{"compound": "rhombohedral KNbSe3", "space_group": "R3m, No. 160", "method": "PET-MAD-S 1.6 (machine-learned potential)", "volume [Å³ per atom]": 27.7}
{"compound": "tetragonal Cs2Pb2Cl3Br3", "space_group": "P-4m2, No. 115", "method": "PBE", "volume [Å³ per atom]": 40.5}
{"compound": "trigonal InVCSn", "space_group": "P3m1, No. 156", "method": "PET-OMat-S (machine-learned potential)", "volume [Å³ per atom]": 20.2}
{"compound": "As4SeS", "space_group": "P-3m1", "method": "vdW-DF", "volume [Å³ per atom]": 25.4}
{"compound": "monoclinic ordered Ga0.75Al0.25Sb", "space_group": "Cm, No. 8", "system": "46% unlike-species pairs, Cm ordering", "method": "PET-OMAD-S (machine-learned potential)", "volume [Å³ per atom]": 28.7}
{"compound": "anti-NiAs-type niobium mononitride", "system": "+2.4% [0001] uniaxial strain", "method": "PET-MAD-S 1.6 (machine-learned potential)", "volume [Å³ per atom]": 10.9, "experiment": "unstrained NbN (P63/mmc): volume = 10.55 Å³/atom (diffraction)"}
{"compound": "Ba2HfVO6", "space_group": "P4/mmm", "method": "PBE", "volume [Å³ per atom]": 13.6}
{"compound": "monoclinic Li4LaNbN4", "space_group": "P2/m, No. 10", "method": "PET-OMat-S (machine-learned potential)", "volume [Å³ per atom]": 11.5}
{"compound": "BrF3", "space_group": "Cmc21", "method": "LDA", "remark": "doubtful: it relaxed to a cell whose proportions differ from the given one's by over 8%", "volume [Å³ per atom]": 13.4, "experiment": "volume = 16.07 Å³/atom (diffraction)"}
{"compound": "orthorhombic ordered Si0.5Sn0.5", "space_group": "Pmm2, No. 25", "method": "PBEsol", "volume [Å³ per atom]": 26.8}
{"compound": "orthorhombic ordered Sn0.5Si0.5O2", "space_group": "Pmn21, No. 31", "method": "rigid-ion Morse (force field)", "volume [Å³ per atom]": 10.1}
{"compound": "antifluorite dimagnesium germanide", "method": "LDA", "volume [Å³ per atom]": 21.1}
{"compound": "orthorhombic Ti3NbCo12", "space_group": "Cmmm, No. 65", "system": "P = 2.5 GPa", "method": "PBEsol", "volume [Å³ per atom]": 11.0}
{"compound": "Mn4GaAlB4", "space_group": "C2/m", "system": "+1% biaxial strain in the (010) plane", "method": "PBE", "volume [Å³ per atom]": 9.4}
{"compound": "trigonal Ga2InAsSb2", "space_group": "P3m1, No. 156", "method": "PBEsol", "volume [Å³ per atom]": 28.6}
{"compound": "RbKPtI6", "space_group": "F-43m", "method": "MACE-MPA-0 (machine-learned potential)", "volume [Å³ per atom]": 42.2}
{"compound": "orthorhombic trimanganese tetroxide", "space_group": "Fdd2, No. 43", "system": "-0.8% [001] uniaxial strain", "method": "PBEsol", "volume [Å³ per atom]": 10.8, "experiment": "unstrained Mn3O4 (I41/amd): volume = 11.25 Å³/atom (295 K, diffraction)"}
{"compound": "trigonal WSiC2", "space_group": "P3m1, No. 156", "system": "ε_biax = +1.5% in the (0001) plane", "method": "PET-OMat-S (machine-learned potential)", "volume [Å³ per atom]": 12.0}
{"compound": "theta-aluminium oxide", "method": "LDA", "volume [Å³ per atom]": 9.2, "experiment": "volume = 9.37 Å³/atom (diffraction)"}
{"compound": "tetragonal LuCu4Al8", "space_group": "I4/mmm, No. 139", "system": "ε_biax = +0.5% in the (001) plane", "method": "PBE", "volume [Å³ per atom]": 15.3}
{"compound": "SnSiC2", "space_group": "P3m1", "system": "+2.4% biaxial strain in the (0001) plane", "method": "MACE-MPA-0 (machine-learned potential)", "volume [Å³ per atom]": 13.9}
{"compound": "monoclinic Si2GeO6", "space_group": "C2, No. 5", "method": "PET-MAD-S 1.6 (machine-learned potential)", "volume [Å³ per atom]": 13.0}
{"compound": "trigonal TlIn2P3", "space_group": "P3m1, No. 156", "method": "SevenNet-l3i5 (machine-learned potential)", "volume [Å³ per atom]": 26.9}
{"compound": "rhombohedral calcium tin oxide", "space_group": "R3m, No. 160", "system": "P = 8 GPa", "method": "CHGNet 0.3.0 (machine-learned potential)", "volume [Å³ per atom]": 13.0, "experiment": "CaSnO3 (Pm-3m) at ambient pressure: volume = 10.97 Å³/atom (diffraction)"}
{"compound": "trigonal InBiS2", "space_group": "P3m1, No. 156", "system": "P = 6 GPa", "method": "PBEsol", "volume [Å³ per atom]": 23.5}
{"compound": "orthorhombic SbVCl4I4", "space_group": "Pmmm, No. 47", "method": "LDA", "volume [Å³ per atom]": 28.2}
{"compound": "trigonal Sn2Ge5Pb", "space_group": "P3m1, No. 156", "method": "GFN1-xTB (tight binding)", "volume [Å³ per atom]": 28.2}
{"compound": "tetragonal InLiSe", "space_group": "P4/mmm, No. 123", "method": "AM05", "volume [Å³ per atom]": 24.9}
{"compound": "orthorhombic Ta2W3", "space_group": "Fmmm, No. 69", "system": "ε_biax = +1.2% in the (010) plane", "method": "PBEsol", "volume [Å³ per atom]": 16.5}
{"compound": "cubic ScAg2Mg", "space_group": "Fm-3m, No. 225", "method": "PBE", "volume [Å³ per atom]": 19.3}
{"compound": "trigonal Ge2PbC3", "space_group": "P3m1, No. 156", "method": "LDA", "volume [Å³ per atom]": 13.9}
{"compound": "trigonal Ga2AlSbAs2", "space_group": "P3m1, No. 156", "system": "-2% [11-20] uniaxial strain", "method": "PBE", "volume [Å³ per atom]": 25.6}